Computed values

Compound & Space group & Case & experiment & Theory & Remark & Result \\
\hline
Tl$_3$Br$_2$I & P$\bar{6}$m2 & - & - & HSE06@PBE & - & theoretical widest gap in the density of states around E$_F$ 2.186 eV; theoretical E$_{LUMO}$ − E$_{HOMO}$ 2.186 eV \\
GaN & I-4m2 & under -2.4% of biaxial strain in the (001) plane & unstrained GaN (2H, P63mc): band gap 3.39 eV (direct) & DFT-PBEsol & - & theoretical widest gap in the density of states around E$_F$ 1.760 eV; theoretical E$_{LUMO}$ − E$_{HOMO}$ 1.760 eV \\
AlTaO4 & P2/c & Mo substituting for Ta, 1 in 4 & - & PBE0@PBE & doubtful & theoretical widest gap in the density of states around E$_F$ 2.558 eV \\
InGaN$_2$ & Pmc2$_1$ & - & In0.5Ga0.5N (alloy, wurtzite, P63mc): band gap 1.75 eV (film, 295 K, optical absorption) & mBJ & - & theoretical widest gap in the density of states around E$_F$ 1.639 eV; theoretical E$_{LUMO}$ − E$_{HOMO}$ 1.639 eV \\
Hg$_2$ZnSeTe$_2$ & Imm2 & neutral Se-on-Hg antisite (SeHg) (next to 4 Te), supercell of 30 atoms & - & DFT-PBE & - & theoretical widest gap in the density of states around E$_F$ 0.391 eV; theoretical E$_{LUMO}$ − E$_{HOMO}$ 0.391 eV \\
Ga$_5$P$_4$As & I$\bar{4}$ & Sb on the As site (SbAs), 1 in every 4 substituted & undoped GaP0.8As0.2 (alloy, F-43m): band gap 2.06 eV (polycrystal, indirect, photovoltaic and luminescence) & HSE06@PBE & - & theoretical widest gap in the density of states around E$_F$ 1.980 eV; theoretical E$_{LUMO}$ − E$_{HOMO}$ 1.980 eV \\
Al2InGaO6 & R3 & neutral Al-on-Ga antisite, 40-atom cell & - & r²SCAN0 & - & theoretical widest gap in the density of states around E$_F$ 6.236 eV; theoretical E$_{LUMO}$ − E$_{HOMO}$ 6.236 eV \\
KAuC$_2$N$_2$ & R$\bar{3}$ & - & - & DFT-PBEsol & - & theoretical widest gap in the density of states around E$_F$ 2.947 eV; theoretical E$_{LUMO}$ − E$_{HOMO}$ 2.947 eV \\
galena (PbS) & - & neutral S self-interstitial (S$_\text{i}$), supercell of 32 atoms & undoped PbS (NaCl type, Fm-3m): band gap 0.42 eV & DFT-PBEsol & - & theoretical widest gap in the density of states around E$_F$ 0.314 eV; theoretical E$_{LUMO}$ − E$_{HOMO}$ 0.314 eV \\
alpha-Al$_2$S$_3$ & P6$_1$ & neutral Al monovacancy (VAl) (5-fold site), supercell of 30 atoms & undoped Al2S3 (P61): band gap 4.1 eV & HSE06@PBE & - & theoretical widest gap in the density of states around E$_F$ 1.751 eV; theoretical E$_{LUMO}$ − E$_{HOMO}$ 1.112 eV; net spin magnetization integrated over the cell 1 Bohr magnetons; largest atomic spin magnetic moment 0.269 Bohr magnetons \\
HfSnSSe$_3$ & P3m1 & - & - & revPBE & - & theoretical widest gap in the density of states around E$_F$ 0.296 eV; theoretical E$_{LUMO}$ − E$_{HOMO}$ 0.296 eV \\
SnSi$_4$C$_5$ & P3m1 & Ga on the Si site (GaSi) (site 3 of 4), 25% Ga-doped & - & DFT-r2SCAN & - & theoretical widest gap in the density of states around E$_F$ 1.203 eV; theoretical E$_{LUMO}$ − E$_{HOMO}$ 0.000 eV \\